First-principles data

Formula; Space group; System; Method; Remark; Result; measured
AuIn8Bi2; -; (100) film, about 8 Å thick (on the ordered crystal's own axes), with Ga for the outermost In; PBEsol; -; WF 3.97 eV; -
TiNiCu2; -; film with its surfaces parallel to the (010) planes, thickness: approx. 8 Å, indexing: ordered cell, substitution: Ag for outermost Cu; PBEsol; -; DOS near E_F (about ±0.2 eV) 0.789 states/eV per atom; -
InAu2Sb; P4/mmm; -; r²SCAN+SOC; -; "DOS near E_F (about ±0.2 eV) 0.381 states/eV per atom; ⟨v_F⟩ 10.63 10⁵ m/s"; -
PtZn7; Fm-3m; -; r²SCAN+SOC; -; DOS near E_F (about ±0.4 eV) 0.242 states/eV per atom; -
(11-20) In5P4As surface; R-3m; 3.9-Å-thick slab; HSE06; doubtful; computed energy band gap 0.34 eV; -
YbAu4; C2/m; substitutional cadmium on the gold site, substituted fraction x = 1/24; PBEsol; doubtful: two programs disagree under PBEsol; DOS near E_F (about ±0.4 eV) 3.178 states/eV per atom; -
Rb2In2PoTe; P-1; -; r²SCAN; -; mean Te–neighbor distance (2 nearest neighbors) 2.983 Å; -
Ba5SrMg4; P4/mmm; -; vdW-DF3-opt1; -; DOS near E_F (about ±0.4 eV) 1.105 states/eV per atom; -
W3VS6Se2; Imm2; substitutional arsenic on the sulfur site (next to 3 W), substituted fraction x = 1/12; HSE06+D3(BJ); -; DOS near E_F (about ±0.4 eV) 0.314 states/eV per atom; -
BaPd2S4; P21/m; -; r²SCAN; -; "cell length a 6.751 Å; b 6.819 Å; lattice parameter c 7.272 Å"; -
In5AlAs6; C2; -; mBEEF; -; "computed widest DOS gap near the Fermi level E_F 0.421 eV; computed energy of the lowest unoccupied state relative to the highest occupied state 0.421 eV"; -
HfTa5C6; P-3m1; neutral carbon monovacancy (site 2 of 3), 48-atom cell, chemical potentials of the pure elements; PBEsol; doubtful; defect formation energy 0.49 eV; -
Cs3CdBr5; I4/mcm; neutral cesium monovacancy (10-fold site), 36-atom cell, chemical potentials of the pure elements; PET-OMat-S (machine-learned potential); -; defect formation energy 3.72 eV; -
chalcopyrite-type CuPN2; -; substitutional palladium on the copper site, substituted fraction x = 1/16; HSE06; -; "cell length a 4.508 Å; lattice parameter c 7.619 Å; average distance from the dopant site to its 4 nearest neighbors 2.198 Å; ΔV/V (per-atom volumes) 0.762 %"; -
Ca2BiS; R-3m; O substituting for S, 1 in 7; PBEsol; -; DOS near E_F (about ±0.4 eV) 0.198 states/eV per atom; -
CoNiSi; Pnma; -; r²SCAN-L; doubtful: it includes the strain energy of another functional's geometry; formation enthalpy -0.38 eV atom⁻¹; -
ErTiSi; P4/nmm; -; PBEsol; -; "DOS near E_F (about ±0.2 eV) 3.044 states/eV per atom; spin polarization P close to the Fermi level -66.24 %; maximum site-projected spin moment 2.571 μ_B"; ordered moment 8.4 μB (for Er, 2 K, neutron powder diffraction)
(11-20) InCuGa2O4 surface; P-6m2; 6.0-Å-thick slab; HSE06; doubtful: the cells may differ in a second way, such as a distortion that only some of them made, so their differences needn't come from the stated change; computed energy band gap 0.35 eV; -
(010) NbRu3Ni2Al4 surface; Amm2; 8.4-Å-thick slab; HSE06; -; WF 4.88 eV; -
Sr2ZnSb2; Ibam; -; r²SCAN; -; formation enthalpy -1.02 eV atom⁻¹; -
MoRu4Co3; Cmm2; substitutional tantalum on the molybdenum site, substituted fraction x = 1/4; r²SCAN; -; "DOS near E_F (about ±0.4 eV) 0.980 states/eV per atom; spin polarization P close to the Fermi level -7.77 %; total spin moment m_s of the cell 16.12 μ_B; maximum site-projected spin moment 1.502 μ_B"; -
Zr5C3Sn2; P-1; neutral zirconium monovacancy (site 2 of 3), 30-atom host supercell; r²SCAN; -; "average outward breathing displacement of the defect's nearest neighbours 0.153 Å; maximum host-atom displacement 0.156 Å"; -
SrAs2Se2S2; P1; -; r²SCAN; doubtful; orientationally averaged effective hole mass (harmonic average) 1.299 mₑ; -
NbMo4SSe9; Cm; -; mTASK; -; DOS near E_F (about ±0.4 eV) 0.308 states/eV per atom; -
ZrP2O6F2; P-3; neutral fluorine interstitial, 33-atom cell, chemical potentials of the pure elements; rev-vdW-DF2; -; defect formation energy 0.05 eV; -
Ti2Ta2Ge3Si5; C2; neutral silicon monovacancy (next to 1 Ge, 4 Si, 3 Ta and 2 Ti), 24-atom cell, chemical potentials of the pure elements; SevenNet-0 (machine-learned potential); -; defect formation energy 1.15 eV; -
(100) CaNi4Sn6 surface; I-42m; 10.1-Å-thick slab; SOGGA; -; DOS near E_F (about ±0.2 eV) 0.593 states/eV per atom; -
LaW2Si2C; P4/mmm; substitutional bismuth on the silicon site, substituted fraction x = 1/8; PET-OMat-S (machine-learned potential); -; substitution energy 2.33 eV; -
(010) HgZn4S2Te3 surface; Cm; 8.3-Å-thick slab; LDA; doubtful: it includes the strain energy of another functional's geometry; surface energy γ 0.44 J/m^2; -
Ag2SnAsSe4; P1; neutral selenium interstitial, 32-atom host supercell; HSE06; doubtful: the cells may differ in a second way, such as a distortion that only some of them made, so their differences needn't come from the stated change; DOS near E_F (about ±0.4 eV) 0.186 states/eV per atom; -
Ba4Mg4SiGe3; Pm; -; MACE-MPA-0 (machine-learned potential); -; bulk modulus K 34 GPa; -
wolframite-type InTaO4; -; substitutional yttrium on the tantalum site, substituted fraction x = 1/4; r²SCAN+D3(BJ)-ATM; -; substitution energy 4.45 eV; -